First-principles data

Calculations on Sc<sub>2</sub>PdRh (P4/mmm) (same cell size and shape as Sc<sub>2</sub>NiPd) with DFT-r2SCAN yield a density of electronic states g(E) within roughly 0.4 eV on either side of the Fermi level of 0.491 states/eV per atom.
With DFT (LDA), we obtain for CaCdOS (P6<sub>3</sub>mc) ([0001] axis strained uniaxially by +1.5%) an average volume per atom of 19 Å3/atom.
Calculations on Ba<sub>4</sub>TeSI<sub>2</sub> (P-1) with DFT-HSE06 yield a density of electronic states g(E) within roughly 0.4 eV on either side of the Fermi level of 0.386 states/eV per atom.
Calculations on C<sub>6</sub>H<sub>4</sub>N<sub>2</sub>Se (P2<sub>1</sub>/c) (at 1.5 gigapascals) with SOGGA11 (remark: doubtful) yield a conduction-band effective mass of 3.99 m0.
With PET-OMAD-S (machine-learned potential), we obtain for LiNbO3-type ZnTiO<sub>3</sub> ([0001] axis strained uniaxially by +1.2%) an E<sub>strain</sub> of 0.871 meV atom⁻¹ and a longitudinal stress in uniaxial tension (+) or compression (−) of 2.281 GPa.
Calculations on NiPt (P2/m) ([001] axis strained uniaxially by +1%) with DFT-HSE06 yield a net magnetization of 0.7 μB per atom. When unstrained Ni0.5Pt0.5 (alloy, Fm-3m) is measured, the saturation moment per atom is 0.22 μB (average moment per atom).
With Hartree-Fock, we obtain for CaWO<sub>4</sub> (I4<sub>1</sub>/a) an average volume per atom of 14 Å3/atom. As measured, CaWO4 (I41/a) has a volume of 13.04 Å³/atom (298 K, diffraction).
With DFT-PBEsol, we obtain for ordered LaCoSi<sub>0.5</sub>Ge<sub>0.5</sub>P (P2<sub>1</sub>/m) (NM calculation) an average volume per atom of 19 Å3/atom.
With DFT-PBEsol, we obtain for In<sub>6</sub>N<sub>4</sub>PAs (P3m1) (under biaxial strain of +2% in the (0001) plane) (remark: doubtful) an E<sub>strain</sub> of 7.330 meV atom⁻¹.
Calculations on Co<sub>3</sub>Zn (Imm2) with DFT-r2SCAN yield a calculated VBM–CBM gap of 0.0 eV.
With DFT-r2SCAN, we obtain for V<sub>4</sub>O<sub>9</sub> (Pnma) (+1.5% axial strain along [010] at fixed cross-section) a net magnetization of 0.2 μB per atom.
Calculations on VPtS<sub>4</sub> (Cm) (spiral magnetic structure, 120° turn angle) with rev-vdW-DF2 yield a largest local magnetic moment (spin contribution) of 0.626 Bohr magnetons and an E − E(FM start) of 31.19 meV per V atom.